Computed values

Calculations on Pb2ZrSnO6 (Cm) with SevenNet-l3i5 (machine-learned potential) yield a lowest zone-centre optic mode frequency (negative when imaginary) of 32.29 1/cm. With DFT-PBEsol, we obtain for ordered Rb0.4K0.6Cl (#12) (+2% biaxial strain in the (001) plane, other dimensions held) a theoretical bandgap of 4.8 eV. Calculations on Si3Ge5 (P-43m) with DFT-PBEsol yield a lowest zone-centre optic mode frequency (negative when imaginary) of 81.13 1/cm. Calculations on PbGe2S3 (#164) with DFT-PBE yield a formation energy per atom of -0.3 eV/atom. With HSE06@PBE, we obtain for InGa3O6 (Cm) (+2.25% uniaxial strain along [010]) a theoretical Eg^dir of 3.187 eV. In experiments on In0.5Ga1.5O3 (alloy, monoclinic beta-Ga2O3 type (dominant), C2/m), the band gap is 4.55 eV (film). With DFT-PBE, we obtain for Sc5InN6 (#12) (+1.6% biaxial strain in the (001) plane, other dimensions held) a total energy per atom referenced to zero strain of 7.935 meV atom⁻¹ and an average of the two in-plane principal stresses (tension taken as positive) of 6.724 GPa. With DFT (LDA), we obtain for TlO4Cl (#216) (-1.5% biaxial strain in the (001) plane) an electron band mass of 0.75 m0. Calculations on CoTaO4 (#109) with PBE+U yield a unit cell dimension a of 6.604 Å and a length of lattice vector c of 6.143 Å.